crystal	space group	measured	method	formation energy [eV per atom]
La₂YTe₄	I4̄2d, No. 122	-	r2SCAN+rVV10	-1.76
Ba4BiAu7F32	P1	-	r²SCAN	-2.21
Ca₂Rh₃Ga₅	Ibam, No. 72	-	r²SCAN	-0.72
CaRhGa₆	P4/mmm, No. 123	-	r²SCAN	-0.47
Ca₃MgPt₈	R3̄m, No. 166	-	r²SCAN	-0.81
Ca₂Ti₃O₈	C2/m, No. 12	-	r2SCAN+rVV10	-3.46
NbCd₈Zn₇Si₁₆P₃₂	C2, No. 5	-	r²SCAN	-0.30
Ga₄Se₃S	P6̄m2, No. 187	-	HSE06+D3	-0.69
PdCuZn₃	I4mm, No. 107	-	r²SCAN	-0.28
chalcopyrite CdSnP2	I-42d	formation enthalpy = -89.8 kJ/mol	r²SCAN	-0.18
Ba2NbN3	C2/c	-	r2SCAN+rVV10	-1.31
Y₈MoSi₇O₂₈	Cm, No. 8	-	r2SCAN0	-3.47
AgCd₂AlSe₄	I4̄2m, No. 121	-	r2SCAN+rVV10	-0.72
Sr₃Sb₂Te₂S₄	R3̄m, No. 166	-	r²SCAN	-1.40
Ti₆Ge₅	Ibam, No. 72	formation enthalpy = -771.1 kJ/mol, or -0.7265 eV/atom (powder, 298 K, Knudsen effusion mass spectrometry)	r2SCAN+rVV10	-0.74
RhSb3	Im-3	formation enthalpy = -135.2 kJ/mol (powder, high-temperature direct synthesis calorimetry)	OFR2	-0.41
Sc₃AsTe₂	C2/m, No. 12	-	r²SCAN	-1.44
Pt12Si5	I4/m	-	r²SCAN	-0.58
Na₃Ca₂BiO₆	Fddd, No. 70	-	r²SCAN	-2.12
HfZn₂Sn	P4/mmm, No. 123	-	r2SCAN+rVV10	-0.25
Ce₃Si₄	Immm, No. 71	-	r²SCAN	-0.75
WGe₂	Pnma, No. 62	-	r²SCAN	0.07
PdSnSe₂	C2/m, No. 12	-	r2SCAN+rVV10	-0.29
Sr2Ge2Se5	P21/c	-	r²SCAN	-1.24